{"compound": "LiNa3H4Se4", "space_group": "P1", "method": "TASK", "remark": "doubtful", "hole eff. mass (directional harmonic avg.) [m_0]": 1.718}
{"compound": "CuLaSb", "space_group": "P-6m2", "method": "PBEsol", "DOS within ~0.2 eV of EF [states/eV per atom]": 0.832, "mean Fermi velocity ⟨vF⟩ [10⁵ m/s]": 2.977, "Voigt–Reuss–Hill shear modulus [GPa]": 52.20, "Young's modulus (Voigt–Reuss–Hill average) [GPa]": 129.2, "direction-averaged Drude plasma frequency [eV]": 3.257, "basal-plane Drude plasma energy ħω_p [eV]": 3.398}
{"compound": "Cu4Si", "space_group": "I-42m", "method": "HSE06", "remark": "without LO-TO splitting", "top zone-centre optical mode [cm-1]": 414}
{"compound": "Sn2Au2Ba", "space_group": "I4/mmm", "method": "SOGGA", "remark": "without LO-TO splitting", "top zone-centre optical mode [cm-1]": 147}
{"compound": "Sc2HfCu", "space_group": "P4/mmm", "method": "MACE-MPA-0 (machine-learned potential)", "remark": "without LO-TO splitting", "top zone-centre optical mode [cm-1]": 171}
{"compound": "Sb4Se3", "space_group": "R-3m", "system": "ε_[1-100] = +1%, uniaxial", "method": "LDA", "atomic volume [Å³/atom]": 26.7}
{"compound": "RbCsBr2F2", "space_group": "I4mm", "system": "pressurized to 4 GPa", "method": "HSE06", "calculated smallest direct gap [eV]": 3.957}
{"compound": "Al2Zn2CaBa", "space_group": "P-3m1", "method": "PBEsol", "DOS within ~0.2 eV of EF [states/eV per atom]": 0.474, "Voigt–Reuss–Hill shear modulus [GPa]": 31.23, "Young's modulus (Voigt–Reuss–Hill average) [GPa]": 76.02, "C11 [GPa]": 107.7, "C12 [GPa]": 23.51, "C13 [GPa]": 19.86}
{"compound": "Ta2Ba2O7", "space_group": "Cmcm", "system": "pressurized to 20 GPa", "method": "r²SCAN", "a-axis length [angstrom]": 3.942, "b-axis length [angstrom]": 25.12, "cell length c [angstrom]": 5.654, "ρ [g/cm^3]": 8.882, "mean nearest-neighbor separation [angstrom]": 2.013, "average first-shell bond length around the Ba site [angstrom]": 2.714}
{"compound": "AlCu7", "space_group": "Fm-3m", "method": "rMS-RPBEl", "heat of formation [eV atom⁻¹]": -0.11}
{"compound": "Ta2O5", "space_group": "Pmmn", "method": "PBEsol", "atomic volume [Å³/atom]": 13.8, "measured": "Ta2O5 (Pmmm): volume 12.73 Å³/atom (diffraction)"}
{"compound": "FrOsF6", "space_group": "R-3m", "method": "MN15-L", "remark": "doubtful", "hole eff. mass (directional harmonic avg.) [m_0]": 7.307}
{"compound": "HgMg3O4", "space_group": "P4/nmm", "method": "r²SCAN", "ρ [g/cm^3]": 6.331, "mean nearest-neighbor separation [angstrom]": 2.085, "a-axis length [angstrom]": 3.133, "cell length c [angstrom]": 18.04, "mean bond length between the Hg site and its 6 nearest neighbours [angstrom]": 2.307}
{"compound": "PtCsRbF6", "space_group": "P312", "method": "r²SCAN", "remark": "without LO-TO splitting", "top zone-centre optical mode [cm-1]": 576}
{"compound": "Al3Sc3N2O6", "space_group": "C2/m", "method": "HSE06", "calculated band-gap energy [eV]": 4.31}
{"compound": "CsBeAs", "space_group": "P-6m2", "method": "PBEsol", "lowest q = 0 optical phonon frequency ν_opt (minus sign if imaginary) [cm-1]": 70.17}
{"compound": "Rb4CsICl4", "space_group": "Imm2", "method": "r2SCAN+D3(BJ)-ATM", "atomic volume [Å³/atom]": 39.6}
{"compound": "Ga3IrLa", "space_group": "I4mm", "method": "r²SCAN", "DOS within ~0.2 eV of EF [states/eV per atom]": 0.553}
{"compound": "InMg2KSe2S2", "space_group": "Fmm2", "method": "PBEsol", "Voigt–Reuss–Hill shear modulus [GPa]": 10.07, "Young's modulus (Voigt–Reuss–Hill average) [GPa]": 27.32, "max. Γ phonon freq. (computed cell) [cm-1]": 319.1, "Poisson's ratio from the Hill-averaged bulk and shear moduli": 0.356, "vL (polycrystal) [km s⁻¹]": 3.701, "polycrystalline shear wave velocity [km s⁻¹]": 1.748}
{"compound": "CuPt5Mg2", "space_group": "I4/mmm", "method": "PET-OMAD-S (machine-learned potential)", "heat of formation [eV atom⁻¹]": -0.55}
{"compound": "Fe4ZrSi3", "space_group": "P4/mmm", "method": "r²SCAN", "lowest q = 0 optical phonon frequency ν_opt (minus sign if imaginary) [cm-1]": 183.1}
{"compound": "Rb4I3BrF4", "space_group": "Amm2", "system": "+1.5% uniaxial strain along [001]", "method": "PBEsol", "remark": "without LO-TO splitting", "top zone-centre optical mode [cm-1]": 263}
{"compound": "In2Ni6N", "space_group": "Fm-3m", "method": "HSE06", "remark": "doubtful: the average over energy may be far from the value at the Fermi level itself, and can even change the other way", "DOS within ~0.2 eV of EF [states/eV per atom]": 0.241}
{"compound": "Zn2CdMgTe2S2", "space_group": "Cm", "method": "PBEsol", "bulk modulus K [GPa]": 53}
{"compound": "OsMn2Si", "space_group": "Pmmm", "method": "MACE-MPA-0 (machine-learned potential)", "lowest q = 0 optical phonon frequency ν_opt (minus sign if imaginary) [cm-1]": 50.46}
{"compound": "Al2Ni3Ca", "space_group": "P6/mmm", "method": "r²SCAN", "remark": "doubtful", "DOS within ~0.2 eV of EF [states/eV per atom]": 0.379}
{"compound": "Al2Ru4TaTi", "space_group": "P4/mmm", "method": "PBEsol", "lowest q = 0 optical phonon frequency ν_opt (minus sign if imaginary) [cm-1]": 135.3, "ρph(300 K) in the ab plane [micro-ohm cm]": 19.23, "phonon resistivity ρph parallel to c at room temperature [micro-ohm cm]": 19.54, "electron-phonon mass enhancement parameter λ": 0.269, "electronic MFP λe (T = 300 K) [nm]": 7.581}
{"compound": "NiAgP", "space_group": "F-43m", "system": "at the lattice parameters of CuNiP", "method": "WC", "DOS within ~0.2 eV of EF [states/eV per atom]": 0.509, "mean Fermi velocity ⟨vF⟩ [10⁵ m/s]": 7.250, "maximum local spin moment [μ_B]": 0.000}
{"compound": "SnGeO3", "space_group": "R3", "method": "HSE06", "calculated band-gap energy [eV]": 3.52}
{"compound": "AgCNS", "space_group": "Pnnm", "method": "PBEsol", "atomic volume [Å³/atom]": 19.8, "measured": "volume 20.16 Å³/atom (diffraction)"}
{"compound": "GaAlZnSe4", "space_group": "I-4", "method": "PBEsol", "atomic volume [Å³/atom]": 23.6}
{"compound": "SnRuNb6", "space_group": "Pm-3", "method": "HSE06", "heat of formation [eV atom⁻¹]": -0.25}